Computed values

[hybrid DFT (HSE06)] AgSbO3 (space group Fd-3m): theoretical direct band gap = 2.08 eV; vs observed: band gap = 2.3 eV (powder, spectroscopic ellipsometry)
[hybrid DFT (HSE06)] Hf3GeO18As4 (space group #8): theoretical direct band gap = 4.89 eV, theoretical Eg^SOC = 4.88 eV
[hybrid DFT (HSE06)] WNiGdNaO6 (space group #4): theoretical direct band gap = 4.51 eV, mass density = 7.51 g/cc, signed distance to the hull of all other phases (positive above) = 10 meV per atom
[r2SCAN+rVV10] TaPdBaKO6 (space group #58): theoretical direct band gap = 2.00 eV
[hybrid DFT (HSE06)] GaInSe3 (space group #160): theoretical direct band gap = 1.24 eV
[hybrid DFT (HSE06)] InNaSiO3 (space group #9): theoretical direct band gap = 1.70 eV
[hybrid DFT (HSE06)] Cu4TiSe4 (space group I-42m): theoretical direct band gap = 2.49 eV, mass density = 5.62 g/cc, signed distance to the hull of all other phases (positive above) = -56 meV per atom; vs observed: Cu4TiSe4 (cubic, sulvanite-related 2x2x2 superstructure, F-43c): smallest direct gap = 1.31 eV (powder, diffuse reflectance)
[DFT (r2SCAN)] Nb3N5 (space group #63): theoretical direct band gap = 1.36 eV
[hybrid DFT (HSE06)] ZnLa2BaTeSe4 (space group #140): theoretical direct band gap = 1.24 eV
[hybrid DFT (HSE06)] Mg2Ge3O8 (space group P4332): theoretical direct band gap = 5.45 eV, mass density = 4.68 g/cc
[r2SCAN+U] AlCoO3 (space group #148): theoretical direct band gap = 3.12 eV
[hybrid DFT (HSE06)] BeWH4CO4 (space group #186): theoretical direct band gap = 6.35 eV, theoretical Eg^SOC = 6.27 eV
[hybrid DFT (HSE06)] Ba8Zr3TiSe2S14 (space group C2/m): theoretical direct band gap = 1.09 eV, theoretical Eg^SOC = 1.08 eV
[hybrid DFT (HSE06)] copper(II) oxide (space group #131): theoretical direct band gap = 3.09 eV
[r2SCAN+rVV10] HgS3 (space group #5): theoretical direct band gap = 1.82 eV
[hybrid DFT (HSE06)] diarsenic pentoxide (space group #15): theoretical direct band gap = 4.07 eV, theoretical Eg^SOC = 3.86 eV